Relaxed structures from a DFT study of interstitial Ti in Ge (Fd-3m)

They can include metastable forms and reference structures, such as a clean host or a free molecule. Learned potentials proposed many of the starting structures, and made any amorphous part.

A periodic cell (Ge54Ti, charge -2), relaxed in HSE06:
55
Lattice="8.5147 -8.5147 0 8.5147 0 8.5147 0 -8.5147 8.5147" pbc="T T T"
Ge 2.099 -0.784 2.03
Ge 7.905 -6.345 2.066
Ge 5 -3.541 2.084
Ge 9.217 -10.698 3.525
Ge 6.442 -7.727 3.512
Ge 3.582 -4.948 3.539
Ge 7.92 -9.121 4.906
Ge 7.888 -3.494 4.937
Ge 5.008 -6.349 4.967
Ge 2.139 -3.562 4.97
Ge 5.061 -0.822 4.969
Ge 9.444 -7.607 6.165
Ge 9.224 -13.519 6.383
Ge 12.112 -10.704 6.407
Ge 6.498 -10.508 6.371
Ge 3.536 -7.726 6.411
Ge 6.448 -4.907 6.354
Ge 10.742 -9.103 7.654
Ge 7.952 -6.317 7.668
Ge 13.536 -6.344 7.691
Ge 10.649 -3.512 7.725
Ge 7.833 -12.041 7.752
Ge 4.984 -9.182 7.761
Ge 4.967 -3.635 7.841
Ge 2.046 -6.443 7.869
Ge 7.424 -1.09 8.138
Ge 9.237 -10.468 9.043
Ge 9.09 -16.481 9.133
Ge 6.543 -7.79 9.056
Ge 6.423 -13.471 9.187
Ge 3.576 -10.659 9.16
Ge 12.114 -7.719 9.169
Ge 9.283 -4.929 9.213
Ge 12.052 -13.636 9.253
Ge 14.072 -11.443 10.114
Ge 10.567 -11.691 10.607
Ge 7.848 -9.183 10.596
Ge 13.479 -9.124 10.632
Ge 5.084 -6.624 10.559
Ge 10.673 -6.366 10.621
Ge 7.785 -3.709 10.733
Ti 12.332 -13.01 11.771
Ge 12.166 -16.562 11.986
Ge 9.293 -13.326 11.977
Ge 6.465 -10.671 12.019
Ge 14.884 -13.697 12.135
Ge 9.197 -7.74 12.079
Ge 11.92 -10.264 12.173
Ge 10.967 -14.777 13.128
Ge 13.458 -11.755 13.538
Ge 10.473 -9.109 13.644
Ge 7.74 -6.499 13.591
Ge 12.122 -13.372 14.841
Ge 14.942 -16.488 15.039
Ge 9.096 -10.566 15.052

A periodic cell (Ge54Ti, charge -2), relaxed in HSE06:
55
Lattice="8.5147 -8.5147 0 8.5147 0 8.5147 0 -8.5147 8.5147" pbc="T T T"
Ge 7.893 -6.359 2.065
Ge 5.009 -3.518 2.1
Ge 2.104 -0.711 2.058
Ge 9.229 -10.683 3.501
Ge 6.418 -7.741 3.503
Ge 3.583 -4.938 3.54
Ge 10.793 -6.291 4.828
Ge 7.877 -9.162 4.885
Ge 7.902 -3.502 4.95
Ge 5.002 -6.352 4.96
Ge 2.146 -3.539 4.961
Ge 5.021 -0.703 4.97
Ge 9.339 -7.715 6.261
Ge 6.451 -4.922 6.344
Ge 9.245 -13.515 6.371
Ge 12.118 -10.665 6.385
Ge 6.474 -10.557 6.365
Ge 3.54 -7.724 6.413
Ge 7.835 -12.058 7.748
Ge 4.973 -9.219 7.732
Ge 10.733 -9.135 7.714
Ge 7.901 -6.347 7.716
Ge 13.545 -6.339 7.711
Ge 10.662 -3.506 7.726
Ge 5.009 -3.588 7.797
Ge 2.079 -6.424 7.861
Ge 7.425 -1.083 8.138
Ge 9.096 -16.454 9.109
Ge 9.225 -10.523 9.086
Ge 6.553 -7.926 9.063
Ge 12.151 -13.654 9.186
Ge 6.424 -13.464 9.204
Ge 3.57 -10.635 9.194
Ge 12.111 -7.709 9.186
Ge 9.279 -4.928 9.195
Ge 14.055 -11.439 10.109
Ge 5.142 -6.644 10.453
Ge 10.616 -11.723 10.592
Ge 7.88 -9.222 10.625
Ge 10.667 -6.348 10.623
Ge 13.409 -9.148 10.682
Ge 7.792 -3.684 10.691
Ti 12.402 -13.024 11.673
Ge 12.14 -16.385 11.978
Ge 9.303 -13.367 11.97
Ge 14.928 -13.726 12.059
Ge 6.441 -10.632 12.057
Ge 9.206 -7.735 12.077
Ge 11.867 -10.293 12.237
Ge 13.509 -11.758 13.427
Ge 7.759 -6.483 13.561
Ge 10.462 -9.075 13.664
Ge 12.172 -13.353 14.824
Ge 14.972 -16.452 15.043
Ge 9.101 -10.561 15.056

A periodic cell (Ge54Ti, charge -4), relaxed in HSE06 with forces of up to 0.15 eV/Å left:
55
Lattice="8.5147 -8.5147 0 8.5147 0 8.5147 0 -8.5147 8.5147" pbc="T T T"
Ge 7.888 -6.427 2.029
Ge 5.031 -3.543 2.054
Ge 2.178 -0.67 2.054
Ge 9.266 -10.695 3.447
Ge 6.398 -7.794 3.492
Ge 3.606 -4.968 3.495
Ge 7.818 -9.273 4.866
Ge 10.765 -6.405 4.854
Ge 2.173 -3.559 4.935
Ge 7.897 -3.528 4.94
Ge 5.026 -0.685 4.942
Ge 5.018 -6.353 4.962
Ge 9.144 -13.574 6.197
Ge 6.278 -10.646 6.27
Ge 9.254 -7.798 6.274
Ge 12.181 -10.704 6.364
Ge 3.53 -7.75 6.382
Ge 6.47 -4.944 6.408
Ge 7.759 -12.07 7.608
Ge 13.646 -6.482 7.638
Ge 10.726 -9.209 7.671
Ge 10.798 -3.564 7.666
Ge 5.038 -9.087 7.818
Ge 2.026 -6.403 7.765
Ge 7.942 -6.357 7.794
Ge 5.049 -3.573 7.911
Ge 7.488 -1.14 8.053
Ge 9.125 -10.575 8.99
Ge 9.137 -16.489 9.06
Ge 6.441 -13.504 9.143
Ge 12.194 -7.789 9.075
Ge 12.101 -13.692 9.232
Ge 3.61 -10.609 9.162
Ge 9.396 -4.916 9.204
Ge 6.456 -7.675 9.3
Ge 10.534 -12.037 10.271
Ge 14.189 -11.66 10.339
Ge 13.632 -9.229 10.43
Ge 10.763 -6.443 10.544
Ge 7.865 -9.204 10.575
Ge 7.865 -4.044 10.984
Ge 5.759 -6.169 11.191
Ge 11.72 -10.259 11.58
Ge 12.267 -16.247 11.89
Ti 12.404 -12.961 11.883
Ge 9.301 -13.435 11.963
Ge 6.447 -10.64 12.025
Ge 9.238 -7.755 12.017
Ge 7.569 -6.392 13.216
Ge 14.51 -12.829 13.303
Ge 10.559 -9.175 13.507
Ge 12.411 -11.096 13.787
Ge 12.303 -13.512 14.754
Ge 15.144 -16.489 14.915
Ge 9.206 -10.617 14.999

A periodic cell (Ge54Ti, charge -3, net moment 1 μB), relaxed in HSE06 with forces of up to 0.14 eV/Å left:
55
Lattice="8.5147 -8.5147 0 8.5147 0 8.5147 0 -8.5147 8.5147" pbc="T T T"
Ge 7.854 -6.446 2.012
Ge 5.034 -3.532 2.068
Ge 2.215 -0.638 2.053
Ge 9.294 -10.64 3.446
Ge 6.385 -7.798 3.494
Ge 3.602 -4.956 3.501
Ge 10.741 -6.374 4.827
Ge 7.856 -9.223 4.865
Ge 2.16 -3.546 4.923
Ge 7.868 -3.535 4.942
Ge 5.016 -0.661 4.943
Ge 5.003 -6.367 4.951
Ge 9.191 -13.606 6.191
Ge 12.149 -10.681 6.344
Ge 6.423 -10.639 6.309
Ge 9.267 -7.76 6.286
Ge 3.554 -7.811 6.355
Ge 6.441 -4.958 6.398
Ge 7.838 -12.11 7.63
Ge 13.637 -6.377 7.616
Ge 10.725 -9.182 7.674
Ge 2.051 -6.457 7.742
Ge 5.059 -9.139 7.796
Ge 7.908 -6.356 7.796
Ge 10.693 -3.548 7.751
Ge 4.972 -3.604 7.854
Ge 7.461 -1.118 8.078
Ge 9.167 -10.579 9.003
Ge 9.141 -16.493 9.067
Ge 12.17 -7.725 9.062
Ge 12.101 -13.729 9.218
Ge 6.447 -13.472 9.154
Ge 3.616 -10.614 9.169
Ge 6.469 -7.725 9.289
Ge 9.306 -4.932 9.266
Ge 14.137 -11.571 10.2
Ge 10.516 -12.118 10.269
Ge 13.51 -9.202 10.501
Ge 7.875 -9.233 10.579
Ge 10.738 -6.42 10.572
Ge 7.794 -3.884 10.956
Ge 5.832 -6.174 11.155
Ge 11.673 -10.38 11.664
Ti 12.486 -13.021 11.845
Ge 12.297 -16.197 11.883
Ge 9.246 -13.456 11.955
Ge 6.436 -10.626 12.04
Ge 9.262 -7.808 12.025
Ge 14.659 -12.869 13.208
Ge 7.624 -6.458 13.239
Ge 10.552 -9.238 13.527
Ge 12.655 -11.137 13.804
Ge 12.174 -13.438 14.782
Ge 15.103 -16.459 14.936
Ge 9.154 -10.62 15.014

A periodic cell (Ge54Ti), relaxed in HSE06:
55
Lattice="8.5147 -8.5147 0 8.5147 0 8.5147 0 -8.5147 8.5147" pbc="T T T"
Ge 7.787 -6.358 2.128
Ge 4.986 -3.566 2.125
Ge 2.129 -0.692 2.164
Ge 9.216 -10.647 3.573
Ge 6.387 -7.804 3.55
Ge 3.548 -4.97 3.552
Ge 7.8 -9.217 4.974
Ge 4.968 -6.387 4.961
Ge 10.611 -6.291 4.977
Ge 2.13 -3.555 4.971
Ge 7.825 -3.538 4.97
Ge 5.037 -0.8 4.953
Ge 9.218 -13.493 6.387
Ge 6.371 -10.656 6.381
Ge 12.069 -10.644 6.387
Ge 3.543 -7.81 6.382
Ge 9.244 -7.788 6.373
Ge 6.392 -4.963 6.382
Ge 13.461 -6.357 7.681
Ge 7.789 -12.076 7.783
Ge 4.967 -9.229 7.783
Ge 10.662 -9.207 7.78
Ge 2.128 -6.385 7.787
Ge 7.811 -6.392 7.78
Ge 4.965 -3.551 7.788
Ge 7.836 -0.748 7.935
Ge 10.566 -3.47 7.958
Ge 6.358 -13.502 9.185
Ge 12.048 -13.471 9.197
Ge 9.232 -10.646 9.183
Ge 6.408 -7.829 9.187
Ge 12.091 -7.777 9.183
Ge 9.248 -16.275 9.274
Ge 14.856 -10.677 9.279
Ge 3.586 -10.601 9.286
Ge 9.184 -5.01 9.281
Ge 4.975 -6.395 10.504
Ge 10.64 -12.054 10.612
Ge 7.819 -9.239 10.604
Ge 13.458 -9.205 10.642
Ge 10.662 -6.409 10.638
Ge 7.78 -3.57 10.68
Ge 12.116 -16.314 12.032
Ge 14.875 -13.544 12.047
Ge 6.431 -10.662 12.042
Ge 9.241 -7.85 12.043
Ge 9.226 -13.447 12.054
Ge 12.033 -10.641 12.056
Ti 13.468 -14.903 13.54
Ge 13.414 -12.018 13.483
Ge 10.633 -9.241 13.485
Ge 7.887 -6.461 13.474
Ge 15.051 -16.48 14.888
Ge 11.884 -13.282 14.94
Ge 9.209 -10.627 14.942

A periodic cell (Ge54Ti, charge -1, net moment 3 μB), relaxed in HSE06:
55
Lattice="8.5147 -8.5147 0 8.5147 0 8.5147 0 -8.5147 8.5147" pbc="T T T"
Ge 7.803 -6.356 2.145
Ge 4.982 -3.57 2.113
Ge 2.104 -0.733 2.109
Ge 3.544 -4.974 3.547
Ge 9.218 -10.642 3.59
Ge 6.385 -7.807 3.554
Ge 10.646 -6.317 4.942
Ge 5.012 -0.833 4.878
Ge 7.8 -9.21 4.987
Ge 4.967 -6.384 4.965
Ge 2.132 -3.562 4.978
Ge 7.808 -3.546 4.954
Ge 9.21 -13.499 6.394
Ge 6.373 -10.656 6.399
Ge 12.074 -10.644 6.385
Ge 3.542 -7.807 6.393
Ge 9.253 -7.777 6.375
Ge 6.388 -4.963 6.391
Ge 7.804 -12.068 7.799
Ge 4.968 -9.221 7.801
Ge 10.677 -9.198 7.777
Ge 2.129 -6.381 7.804
Ge 7.806 -6.389 7.791
Ge 13.481 -6.295 7.766
Ge 4.956 -3.556 7.8
Ge 10.547 -3.449 7.859
Ge 7.813 -0.732 7.866
Ge 6.389 -13.487 9.223
Ge 12.055 -13.482 9.242
Ge 3.566 -10.642 9.247
Ge 9.247 -10.637 9.185
Ge 6.389 -7.811 9.229
Ge 12.102 -7.773 9.187
Ge 9.212 -4.989 9.246
Ge 9.215 -16.288 9.254
Ge 14.856 -10.65 9.256
Ge 10.639 -12.05 10.621
Ge 7.825 -9.237 10.59
Ge 13.454 -9.213 10.648
Ge 4.968 -6.385 10.622
Ge 10.662 -6.404 10.62
Ge 7.824 -3.523 10.628
Ge 12.04 -16.397 12.041
Ge 6.436 -10.683 12.011
Ge 9.237 -7.838 12.03
Ge 9.23 -13.45 12.072
Ge 14.949 -13.452 12.054
Ge 12.038 -10.656 12.08
Ge 7.864 -6.432 13.447
Ti 13.487 -14.949 13.542
Ge 13.439 -12.058 13.499
Ge 10.639 -9.219 13.469
Ge 14.966 -16.47 14.891
Ge 9.175 -10.599 14.891
Ge 11.934 -13.386 15.04

A periodic cell (Ge54Ti, charge -1, net moment 1 μB), relaxed in HSE06 with forces of up to 0.12 eV/Å left:
55
Lattice="8.5147 -8.5147 0 8.5147 0 8.5147 0 -8.5147 8.5147" pbc="T T T"
Ge 7.801 -6.362 2.143
Ge 4.978 -3.558 2.123
Ge 2.117 -0.701 2.122
Ge 9.218 -10.643 3.566
Ge 6.386 -7.807 3.56
Ge 3.546 -4.966 3.556
Ge 5.008 -0.809 4.896
Ge 7.804 -9.224 4.985
Ge 4.967 -6.383 4.972
Ge 10.639 -6.324 4.98
Ge 2.125 -3.55 4.976
Ge 7.816 -3.545 4.968
Ge 9.213 -13.498 6.386
Ge 6.367 -10.66 6.393
Ge 12.076 -10.639 6.381
Ge 3.542 -7.807 6.398
Ge 9.243 -7.79 6.383
Ge 6.393 -4.96 6.399
Ge 7.795 -12.077 7.796
Ge 4.97 -9.226 7.794
Ge 10.657 -9.219 7.787
Ge 2.126 -6.374 7.796
Ge 7.813 -6.394 7.793
Ge 13.43 -6.349 7.782
Ge 4.954 -3.547 7.798
Ge 10.566 -3.454 7.877
Ge 7.81 -0.715 7.861
Ge 9.225 -16.281 9.25
Ge 6.369 -13.494 9.215
Ge 12.05 -13.475 9.217
Ge 9.236 -10.651 9.208
Ge 14.863 -10.65 9.249
Ge 6.401 -7.823 9.205
Ge 12.069 -7.804 9.222
Ge 3.567 -10.617 9.262
Ge 9.209 -4.986 9.252
Ge 4.987 -6.377 10.527
Ge 10.643 -12.064 10.643
Ge 7.816 -9.238 10.615
Ge 10.653 -6.4 10.638
Ge 7.796 -3.548 10.636
Ge 13.459 -9.226 10.657
Ge 12.088 -16.351 11.997
Ge 14.914 -13.499 12.018
Ge 6.426 -10.67 12.044
Ge 9.242 -7.841 12.046
Ge 9.238 -13.464 12.096
Ge 12.048 -10.662 12.097
Ge 7.888 -6.415 13.419
Ti 13.492 -14.938 13.47
Ge 13.448 -12.055 13.49
Ge 10.645 -9.226 13.478
Ge 14.991 -16.423 14.876
Ge 9.188 -10.6 14.906
Ge 11.949 -13.365 15.021

A periodic cell (Ge54Ti, charge +3, net moment 1 μB), relaxed in DD-RSH-CAM:
55
Lattice="8.5147 -8.5147 0 8.5147 0 8.5147 0 -8.5147 8.5147" pbc="T T T"
Ge 7.792 -6.392 2.137
Ge 4.961 -3.559 2.135
Ge 2.051 -0.785 2.071
Ge 9.219 -10.649 3.608
Ge 6.382 -7.802 3.553
Ge 3.553 -4.97 3.553
Ge 4.967 -6.386 4.946
Ge 7.791 -9.21 4.962
Ge 10.591 -6.385 4.974
Ge 2.145 -3.561 4.962
Ge 7.789 -3.564 4.96
Ge 4.969 -0.761 4.971
Ge 9.233 -13.456 6.415
Ge 6.411 -10.638 6.413
Ge 12.038 -10.644 6.413
Ge 3.559 -7.795 6.369
Ge 9.22 -7.831 6.414
Ge 6.375 -4.978 6.37
Ge 7.816 -12.053 7.816
Ge 4.965 -9.209 7.775
Ge 10.629 -9.238 7.819
Ge 2.146 -6.39 7.775
Ge 7.79 -6.383 7.774
Ge 4.97 -3.561 7.772
Ge 13.48 -6.388 7.867
Ge 10.562 -3.474 7.891
Ge 7.88 -0.792 7.892
Ge 9.235 -16.266 9.225
Ge 6.408 -13.46 9.236
Ge 12.042 -13.458 9.204
Ge 14.847 -10.659 9.23
Ge 3.601 -10.631 9.225
Ge 6.409 -7.827 9.205
Ge 12.038 -7.83 9.236
Ge 9.211 -5.022 9.229
Ge 9.222 -10.646 9.251
Ge 10.644 -12.065 10.639
Ge 7.805 -9.223 10.638
Ge 13.487 -9.212 10.65
Ge 4.966 -6.387 10.554
Ge 7.869 -3.487 10.591
Ge 10.658 -6.381 10.651
Ge 12.015 -16.37 11.949
Ge 9.218 -13.468 12.045
Ge 14.944 -13.436 11.98
Ge 6.402 -10.651 12.043
Ge 12.045 -10.633 12.042
Ge 9.233 -7.82 12.044
Ti 13.465 -14.917 13.538
Ge 13.478 -12.002 13.484
Ge 10.658 -9.208 13.473
Ge 7.865 -6.39 13.489
Ge 9.224 -10.644 14.843
Ge 14.999 -16.4 14.962
Ge 11.987 -13.379 14.961

A periodic cell (Ge54Ti, charge +2, net moment 2 μB), relaxed in DD-RSH-CAM:
55
Lattice="8.5147 -8.5147 0 8.5147 0 8.5147 0 -8.5147 8.5147" pbc="T T T"
Ge 7.789 -6.382 2.131
Ge 4.971 -3.563 2.131
Ge 2.075 -0.761 2.083
Ge 9.223 -10.645 3.593
Ge 6.381 -7.801 3.552
Ge 3.552 -4.972 3.552
Ge 7.792 -9.214 4.961
Ge 4.967 -6.386 4.953
Ge 10.591 -6.369 4.976
Ge 2.141 -3.56 4.961
Ge 7.8 -3.553 4.961
Ge 4.981 -0.762 4.971
Ge 9.231 -13.465 6.403
Ge 6.402 -10.64 6.402
Ge 12.044 -10.649 6.403
Ge 3.554 -7.801 6.375
Ge 9.217 -7.824 6.402
Ge 6.381 -4.971 6.375
Ge 7.81 -12.059 7.802
Ge 4.967 -9.215 7.779
Ge 10.637 -9.23 7.803
Ge 2.141 -6.386 7.78
Ge 7.793 -6.387 7.779
Ge 13.478 -6.387 7.818
Ge 4.966 -3.559 7.779
Ge 10.573 -3.477 7.903
Ge 7.872 -0.776 7.903
Ge 9.239 -16.27 9.239
Ge 6.395 -13.472 9.219
Ge 12.045 -13.463 9.21
Ge 14.851 -10.658 9.239
Ge 3.597 -10.628 9.24
Ge 9.223 -10.645 9.229
Ge 6.404 -7.825 9.21
Ge 12.05 -7.818 9.222
Ge 9.21 -5.018 9.238
Ge 10.64 -12.06 10.632
Ge 7.809 -9.228 10.631
Ge 13.477 -9.21 10.646
Ge 4.967 -6.387 10.565
Ge 10.657 -6.392 10.647
Ge 7.858 -3.497 10.594
Ge 12.012 -16.372 11.985
Ge 9.217 -13.464 12.048
Ge 14.955 -13.432 11.985
Ge 6.405 -10.652 12.047
Ge 12.045 -10.638 12.048
Ge 9.232 -7.825 12.049
Ti 13.48 -14.901 13.52
Ge 13.467 -12.014 13.486
Ge 10.65 -9.22 13.477
Ge 7.858 -6.403 13.489
Ge 9.223 -10.641 14.88
Ge 15.009 -16.429 14.959
Ge 11.954 -13.369 14.962

A periodic cell (Ge54Ti, charge +1, net moment 3 μB), relaxed in DD-RSH-CAM:
55
Lattice="8.5147 -8.5147 0 8.5147 0 8.5147 0 -8.5147 8.5147" pbc="T T T"
Ge 7.799 -6.378 2.136
Ge 4.975 -3.553 2.137
Ge 2.078 -0.762 2.071
Ge 9.224 -10.644 3.586
Ge 6.383 -7.803 3.553
Ge 3.55 -4.97 3.553
Ge 7.795 -9.217 4.968
Ge 4.967 -6.386 4.96
Ge 10.603 -6.381 4.956
Ge 2.138 -3.557 4.969
Ge 7.795 -3.556 4.955
Ge 4.97 -0.744 4.955
Ge 9.224 -13.474 6.4
Ge 6.394 -10.647 6.399
Ge 12.054 -10.64 6.398
Ge 3.551 -7.803 6.385
Ge 9.224 -7.814 6.399
Ge 6.382 -4.97 6.385
Ge 7.809 -12.06 7.805
Ge 4.973 -9.218 7.788
Ge 10.64 -9.227 7.804
Ge 2.137 -6.382 7.789
Ge 7.795 -6.393 7.789
Ge 4.959 -3.556 7.788
Ge 13.484 -6.385 7.862
Ge 10.591 -3.499 7.852
Ge 7.855 -0.762 7.852
Ge 9.224 -16.284 9.227
Ge 6.401 -13.466 9.238
Ge 12.054 -13.474 9.223
Ge 3.584 -10.645 9.227
Ge 9.224 -10.643 9.231
Ge 14.862 -10.644 9.228
Ge 6.393 -7.815 9.223
Ge 12.049 -7.82 9.237
Ge 9.223 -5.005 9.228
Ge 10.642 -12.062 10.632
Ge 7.806 -9.225 10.632
Ge 4.966 -6.387 10.595
Ge 7.853 -3.499 10.587
Ge 13.472 -9.22 10.652
Ge 10.649 -6.396 10.651
Ge 11.993 -16.384 11.99
Ge 14.968 -13.419 11.992
Ge 9.224 -13.466 12.058
Ge 6.399 -10.64 12.059
Ge 12.049 -10.648 12.06
Ge 9.224 -7.821 12.06
Ti 13.482 -14.901 13.471
Ge 13.48 -12.029 13.471
Ge 10.653 -9.218 13.47
Ge 7.846 -6.39 13.472
Ge 9.224 -10.644 14.868
Ge 14.967 -16.383 14.978
Ge 11.999 -13.417 14.977

A periodic cell (Ge54Ti, net moment 2 μB), relaxed in DD-RSH-CAM with forces of up to 0.10 eV/Å left:
55
Lattice="8.5147 -8.5147 0 8.5147 0 8.5147 0 -8.5147 8.5147" pbc="T T T"
Ge 7.798 -6.372 2.14
Ge 4.98 -3.554 2.138
Ge 2.08 -0.759 2.085
Ge 9.209 -10.657 3.581
Ge 6.38 -7.807 3.554
Ge 3.545 -4.973 3.553
Ge 7.798 -9.218 4.976
Ge 4.961 -6.391 4.964
Ge 10.627 -6.367 4.954
Ge 2.136 -3.552 4.974
Ge 7.798 -3.55 4.956
Ge 4.985 -0.716 4.951
Ge 9.221 -13.486 6.394
Ge 6.38 -10.651 6.394
Ge 12.067 -10.627 6.387
Ge 3.543 -7.808 6.395
Ge 9.236 -7.803 6.39
Ge 6.383 -4.969 6.386
Ge 7.8 -12.068 7.793
Ge 4.973 -9.22 7.795
Ge 10.644 -9.224 7.8
Ge 2.134 -6.378 7.798
Ge 7.804 -6.395 7.786
Ge 13.479 -6.385 7.821
Ge 4.958 -3.547 7.785
Ge 10.589 -3.508 7.863
Ge 7.845 -0.762 7.865
Ge 9.221 -16.285 9.239
Ge 6.389 -13.478 9.228
Ge 12.059 -13.474 9.224
Ge 3.581 -10.647 9.237
Ge 9.222 -10.648 9.22
Ge 14.853 -10.647 9.246
Ge 6.394 -7.815 9.22
Ge 12.057 -7.811 9.227
Ge 9.218 -5.011 9.246
Ge 10.642 -12.059 10.626
Ge 7.809 -9.228 10.626
Ge 4.96 -6.399 10.579
Ge 10.648 -6.412 10.648
Ge 7.82 -3.528 10.602
Ge 13.455 -9.219 10.652
Ge 12.002 -16.372 11.992
Ge 14.948 -13.449 12.019
Ge 9.229 -13.46 12.064
Ge 6.402 -10.636 12.064
Ge 12.031 -10.644 12.07
Ge 9.233 -7.843 12.066
Ge 13.458 -11.997 13.447
Ge 7.883 -6.418 13.447
Ti 13.509 -14.878 13.46
Ge 10.646 -9.228 13.477
Ge 9.22 -10.647 14.889
Ge 15.005 -16.373 14.966
Ge 12.008 -13.375 14.964

A periodic cell (Ge54Ti, charge -1, net moment 1 μB), relaxed in DD-RSH-CAM with forces of up to 0.15 eV/Å left:
55
Lattice="8.5147 -8.5147 0 8.5147 0 8.5147 0 -8.5147 8.5147" pbc="T T T"
Ge 4.974 -3.567 2.119
Ge 2.103 -0.732 2.1
Ge 7.808 -6.361 2.154
Ge 9.214 -10.643 3.579
Ge 6.386 -7.805 3.565
Ge 3.542 -4.964 3.561
Ge 4.993 -0.792 4.909
Ge 7.802 -9.221 4.989
Ge 4.965 -6.38 4.973
Ge 10.661 -6.342 4.976
Ge 2.123 -3.55 4.984
Ge 7.804 -3.541 4.959
Ge 9.207 -13.5 6.391
Ge 6.372 -10.661 6.396
Ge 12.072 -10.634 6.391
Ge 3.539 -7.805 6.399
Ge 9.247 -7.792 6.383
Ge 6.39 -4.956 6.401
Ge 7.798 -12.076 7.799
Ge 4.968 -9.226 7.79
Ge 10.657 -9.218 7.795
Ge 2.124 -6.376 7.801
Ge 7.81 -6.392 7.788
Ge 13.461 -6.356 7.78
Ge 4.951 -3.548 7.801
Ge 10.552 -3.464 7.851
Ge 7.809 -0.725 7.868
Ge 6.383 -13.497 9.226
Ge 12.047 -13.474 9.226
Ge 9.235 -10.651 9.212
Ge 3.567 -10.637 9.241
Ge 6.395 -7.821 9.206
Ge 12.083 -7.803 9.221
Ge 9.214 -4.994 9.245
Ge 9.221 -16.283 9.252
Ge 14.854 -10.648 9.256
Ge 4.975 -6.38 10.543
Ge 10.643 -12.06 10.645
Ge 7.815 -9.236 10.607
Ge 10.663 -6.398 10.634
Ge 7.817 -3.535 10.617
Ge 13.456 -9.225 10.668
Ge 12.053 -16.365 11.983
Ge 14.924 -13.466 12.005
Ge 6.412 -10.659 12.033
Ge 9.239 -7.833 12.036
Ge 9.245 -13.465 12.1
Ge 12.045 -10.662 12.103
Ge 7.878 -6.411 13.421
Ti 13.507 -14.931 13.457
Ge 13.456 -12.055 13.489
Ge 10.639 -9.218 13.474
Ge 14.997 -16.422 14.892
Ge 9.177 -10.594 14.894
Ge 11.981 -13.376 15.036

A periodic cell (Ge54Ti, charge +4), relaxed in DD-RSH-CAM:
55
Lattice="8.5147 -8.5147 0 8.5147 0 8.5147 0 -8.5147 8.5147" pbc="T T T"
Ge 7.791 -6.398 2.136
Ge 4.955 -3.56 2.135
Ge 2.049 -0.788 2.069
Ge 6.383 -7.803 3.549
Ge 3.55 -4.967 3.549
Ge 9.224 -10.644 3.62
Ge 4.967 -6.385 4.936
Ge 7.786 -9.207 4.967
Ge 10.58 -6.398 4.976
Ge 2.146 -3.565 4.969
Ge 7.786 -3.57 4.966
Ge 4.961 -0.772 4.973
Ge 9.232 -13.453 6.423
Ge 6.419 -10.64 6.42
Ge 12.028 -10.647 6.423
Ge 3.568 -7.788 6.364
Ge 9.214 -7.837 6.426
Ge 6.368 -4.982 6.366
Ge 7.825 -12.046 7.831
Ge 4.964 -9.208 7.768
Ge 10.619 -9.245 7.834
Ge 2.15 -6.395 7.772
Ge 7.782 -6.378 7.774
Ge 4.969 -3.566 7.772
Ge 13.48 -6.39 7.891
Ge 10.566 -3.471 7.885
Ge 7.881 -0.789 7.886
Ge 9.238 -16.261 9.216
Ge 6.416 -13.452 9.239
Ge 12.033 -13.453 9.204
Ge 14.84 -10.659 9.217
Ge 3.609 -10.627 9.214
Ge 6.412 -7.833 9.204
Ge 12.029 -7.837 9.241
Ge 9.213 -5.026 9.215
Ge 9.22 -10.645 9.273
Ge 4.964 -6.388 10.543
Ge 7.885 -3.472 10.581
Ge 10.643 -12.066 10.652
Ge 7.802 -9.222 10.653
Ge 13.493 -9.213 10.65
Ge 10.657 -6.376 10.652
Ge 12.023 -16.364 11.961
Ge 9.213 -13.472 12.042
Ge 14.946 -13.438 11.96
Ge 6.401 -10.658 12.041
Ge 12.047 -10.629 12.039
Ge 9.236 -7.817 12.042
Ti 13.479 -14.902 13.531
Ge 13.488 -12.003 13.483
Ge 10.665 -9.203 13.479
Ge 7.866 -6.382 13.489
Ge 9.226 -10.642 14.824
Ge 12.001 -13.408 14.949
Ge 14.97 -16.387 14.951

A periodic cell (Ge54Ti, charge -2), relaxed in DD-RSH-CAM:
55
Lattice="8.5147 -8.5147 0 8.5147 0 8.5147 0 -8.5147 8.5147" pbc="T T T"
Ge 2.092 -0.781 2.02
Ge 7.912 -6.348 2.059
Ge 5 -3.54 2.084
Ge 9.217 -10.694 3.524
Ge 6.446 -7.723 3.51
Ge 3.581 -4.947 3.54
Ge 7.923 -9.115 4.905
Ge 7.896 -3.492 4.939
Ge 5.009 -6.35 4.968
Ge 2.138 -3.562 4.97
Ge 5.066 -0.822 4.976
Ge 9.447 -7.6 6.161
Ge 9.224 -13.523 6.382
Ge 12.113 -10.707 6.409
Ge 6.507 -10.504 6.374
Ge 3.533 -7.721 6.413
Ge 6.451 -4.904 6.352
Ge 10.746 -9.096 7.647
Ge 7.957 -6.311 7.665
Ge 13.543 -6.344 7.682
Ge 10.648 -3.508 7.716
Ge 7.832 -12.046 7.753
Ge 4.982 -9.179 7.76
Ge 4.972 -3.634 7.842
Ge 2.037 -6.446 7.877
Ge 7.398 -1.124 8.166
Ge 9.236 -10.462 9.031
Ge 9.072 -16.497 9.118
Ge 6.547 -7.787 9.051
Ge 6.423 -13.475 9.188
Ge 3.576 -10.659 9.157
Ge 12.119 -7.714 9.164
Ge 9.289 -4.925 9.212
Ge 12.048 -13.632 9.252
Ge 14.066 -11.448 10.123
Ge 10.57 -11.686 10.595
Ge 7.85 -9.183 10.595
Ge 13.483 -9.121 10.627
Ge 5.082 -6.62 10.558
Ge 10.675 -6.369 10.62
Ge 7.786 -3.707 10.729
Ti 12.327 -13.014 11.772
Ge 12.166 -16.568 11.985
Ge 9.298 -13.325 11.97
Ge 6.467 -10.672 12.02
Ge 14.883 -13.691 12.143
Ge 9.195 -7.737 12.081
Ge 11.922 -10.263 12.174
Ge 10.966 -14.78 13.125
Ge 13.465 -11.752 13.538
Ge 7.732 -6.505 13.601
Ge 10.467 -9.11 13.652
Ge 12.123 -13.371 14.837
Ge 14.953 -16.506 15.06
Ge 9.081 -10.557 15.067
